HSE12s run on calcium nitride (CaN6) (Fddd, no. 70) finished: calculated minimum direct band gap = 4.870 eV
evGW@r2SCAN run on BaSeO4 (I4_1/amd, no. 141), using the SrSeO4 cell parameters finished: calculated minimum direct band gap = 8.522 eV
GW (G0W0 from HSE06) run on Li2ScO6Cl (R-3, no. 148) finished: calculated minimum direct band gap = 5.268 eV
HSE run on Ba3Ga3Ge2SbO14 (P321, no. 150) finished: calculated minimum direct band gap = 5.119 eV
HSE12 run on tin silicide (SnSi2) (I-4m2, no. 119), pressure: 4 GPa finished: calculated minimum direct band gap = 0.974 eV
CAM-B3LYP run on AgCuAl2Te4 (I-4), +3% biaxial strain in the (100) plane finished: calculated minimum direct band gap = 4.287 eV
HSE03 run on GaAl2N3 (P63mc), +1% biaxial strain in the (0001) plane finished: calculated minimum direct band gap = 4.277 eV; vs lab value: GaAl2N3 (alloy, P63mc): band gap = 4.87 eV (film, optical transmittance and reflectance)
RS-DDH run on KRbMg3GeP4 (P2, no. 3), -2.4% strain applied along the [001] axis finished: calculated minimum direct band gap = 2.279 eV
M06-HF run on ordered In0.875Al0.125As (F-43m, no. 216) finished: calculated minimum direct band gap = 5.135 eV
DD-RSH-CAM run on K2CdGeS4 (I-4, no. 82) finished: calculated minimum direct band gap = 4.252 eV
HSE run on strontium calcium silver arsenide (SrCaAgAs) (F-43m, no. 216), using the SrCaAgSb cell parameters finished: calculated minimum direct band gap = 0.200 eV
vdW-DF-cx run on calcium lead oxide (Ca2Pb3O8) (C2/m, no. 12) finished: calculated minimum direct band gap = 1.489 eV